Calculations on trigonal Ba$_3$NiGe$_5$O$_{14}$ (P321) with PBE+U yield a largest spin moment on one atom of 1.800 μB.

With rev-vdW-DF2, we obtain for CdSn3Cu2O6 (P4mm) (remark: doubtful) a largest spin moment on one atom of 0.109 μB.

Calculations on monoclinic CaFe$_2$GeO$_6$ (C2) with DFT-r2SCAN yield a largest spin moment on one atom of 4.120 μB.

With AM05, we obtain for rhombohedral Li$_2$MnV$_3$O$_8$ (R3m) (at 2 GPa, started as R3m) a largest spin moment on one atom of 4.125 μB.

With DFT-r2SCAN, we obtain for BaScNiF7 (C2/c) a largest spin moment on one atom of 1.770 μB.

Calculations on monoclinic Cs$_2$CrV$_4$O$_{13}$ (Cm) with DFT-r2SCAN yield a largest spin moment on one atom of 1.860 μB.

Experimentally, Sr2Mn2O5 (Pbam) has an ordered moment of 3.44 μB (for Mn, at 20 K, by neutron diffraction, on a powder). Calculations on orthorhombic Sr$_2$Mn$_2$O$_5$ (Pbam) (+1.5% biaxial strain in the (010) plane) with DFT-PBEsol (remark: not the ground state) yield a largest spin moment on one atom of 3.448 μB, an energy relative to the unstrained cell of 3.659 meV/atom and a mean in-plane stress, positive in tension of 3.183 GPa.

With DFT-r2SCAN, we obtain for CdCrO3 (Pnma) a largest spin moment on one atom of 2.010 μB.